formula, symmetry, system, theory, result, experimental value
rhombohedral Ag2ReBr6, R-3, -, r2SCAN+rVV10, calculated direct gap Eg^dir 1.44 eV, -
rhombohedral NiCl2, R-3m, -, DFT (PBE), V/N 23.5 A^3/atom, volume = 20.31 Å³/atom (diffraction)
monoclinic La6Pd7Bi6, Cm, non-spin-polarized, r2SCAN meta-GGA, V/N 26.6 A^3/atom, -
orthorhombic GdNiGa4, Cmcm, -, r2SCAN+rVV10, enthalpy of formation -0.57 eV atom⁻¹, -
trigonal AuCd, P31m, -, r2SCAN meta-GGA, ρ_calc 13.66 g cm⁻³; formation energy ΔEcp relative to the most competing phases -5 meV per atom; cohesive energy Ec 2.46 eV atom⁻¹; DOS at EF 0.19 per eV per atom, "density = 14.02 g/cm³ (trigonal, 298 K, X-ray density, X-ray diffraction)"
SnP3, R-3m, -, DFT (PBE), V/N 21.7 A^3/atom, volume = 20.65 Å³/atom (diffraction)
orthorhombic RbNiO2, Cmcm, -, HSE06 hybrid DFT, calculated electronic band gap 2.92 eV, -
trigonal VO2F, P32, -, r2SCAN+U, ρ_calc 3.30 g cm⁻³, -